First-principles data

At the r2SCAN+rVV10 level, Cd substituting for Sc in orthorhombic LaScO3 (space group Pnma) (1 in 8) shows a calculated maximum gap around the Fermi energy of 4.000 eV and a calculated highest occupied to lowest unoccupied eigenvalue gap of 0.000 eV. Experimentally, undoped LaScO3 (Pnma) has a band gap of 6.0 eV (onset of optical conductivity).
According to GGA-PBEsol, a (010) slab of Cu5PdY6 (space group Cmmm) (7.3 Å thick film) has a density of states N(E) averaged over approximately E_F ± 0.2 eV of 0.891 states/eV per atom.
At the r²SCAN level, a (110) slab of AuNb (space group P4/mmm) (6.0 Å thick film) shows a mean NN distance of 2.808 Å, a distance between the top and bottom atomic planes of the slab of 3.981 Å and a shortest interatomic distance of 2.777 Å.
At the GGA-PBEsol level, the (11-20) surface of LuCuO2 (space group R-3m) (5.1 Å film) shows a calculated E_g (direct) of 1.786 eV.
According to HSE06, In2O8SnTe (space group Cmmm) has a CBM effective mass of 0.24 m_0.
At the r²SCAN level, neutral interstitial helium (He_i) in CuO4Se (space group C2/c) (supercell size: 36 atoms, reference: pure elements) shows an energy of formation of 0.3 eV.
According to LDA, a neutral magnesium vacancy defect (Va_Mg) in In2MgO6V (space group R3) (supercell size: 40 atoms, reference: pure elements) (remark: doubtful: it includes the strain energy of another functional's geometry) has an energy of formation of 4.8 eV.
At the HSE06 level, SiGe3C4 (space group Cm) shows an average bond length from Si to its 4 closest atoms of 1.906 Å and an average bond length from Ge to its 4 closest atoms of 1.968 Å.
At the r2SCAN-L level, Mg7YZn5 (space group Cm) shows a density of states N(E) averaged over approximately E_F ± 0.4 eV of 0.324 states/eV per atom.
According to r²SCAN, a (110) slab of zinc blende AlAs (6.0 Å thick film) has an IP of 5.6 eV. When AlAs (F-43m) is measured, the ionisation energy is 6 eV.
At the r2SCAN+D3(BJ)-ATM level, antimony incorporated on the tellurium sublattice (SbTe) in RbScTe2 (space group R-3m) (site fraction 1/14) (remark: doubtful: the k-mesh, or the interpolation on it, may be too coarse) shows a substitution energy of 2.1 eV.
At the HSE06 level, a (001) slab of AgCaS3Y (space group P21/m) (8.8 Å thick film) shows an electron affinity of 3.4 eV.
At the r2SCAN-L level, a neutral niobium vacancy defect (Va_Nb) (site 2 of 3) in C5Nb3VW (space group R3m) (supercell of 40 atoms) shows a density of states N(E) averaged over approximately E_F ± 0.4 eV of 0.416 states/eV per atom.
According to GGA-PBEsol, a neutral niobium vacancy defect (VNb) (site 1 of 2) in CN2Nb3 (space group R32) (supercell size: 48 atoms, reference: pure elements) has an energy of formation of 3.7 eV.
According to HSE06, FeNi6Pd2 (space group C2/m) has a calculated bandgap energy of 0.0 eV.
According to r²SCAN, a slab model of the (110) surface of IrW (thickness ≈ 8 Å, Rh substituted for the outermost Ir) has a density of states N(E) averaged over approximately E_F ± 0.2 eV of 0.787 states/eV per atom.
At the optB86b-vdW level, bismuth incorporated on the polonium sublattice (BiPo) in Br4Cl2Cs2Po (space group I4/mmm) (site fraction 1/4) shows a net spin magnetic moment per cell of 1.002 μ_B and a maximum local spin moment of 0.121 μ_B.
At the r²SCAN level, a neutral Se vacancy (7-fold site) in Na6CoSe4 (space group P63mc) (44-atom cell) (remark: doubtful: a label or description may not fit the structure that was computed) shows an avg. 1NN radial relaxation around the defect (+ outward, − inward) of 0.326 Å.
At the r²SCAN level, lead incorporated on the silver sublattice (PbAg) in Ag2Mg13 (space group P-1) (site fraction 1/6) (remark: doubtful) shows a density of states N(E) averaged over approximately E_F ± 0.4 eV of 0.329 states/eV per atom.
At the r²SCAN level, a (100) slab of C2Ge3Si4Sn (space group Imm2) (7.0 Å thick film) shows a surface energy of 1.0 J/m2.
At the HSE06 level, a (10-11) slab of Mo2V2W (space group R-3m) (10.8 Å thick film) (remark: doubtful: it includes the strain energy of another functional's geometry) shows a surface energy of 3.5 J/m2.
At the r²SCAN level, a (010) slab of C2TaZr (space group C2/m) (6.4 Å thick film) shows a density of states N(E) averaged over approximately E_F ± 0.2 eV of 0.507 states/eV per atom.
According to r²SCAN, cadmium incorporated on the gallium sublattice (CdGa) (site 2 of 3) in Ag3AlGa2Se6 (space group I-4) (site fraction 1/4) has a substitution energy of 1.0 eV.
At the GGA-PBEsol level, arsenic incorporated on the tantalum sublattice (AsTa) in TaTe4 (space group C2/c) (site fraction 1/6) shows a substitution energy of 2.2 eV.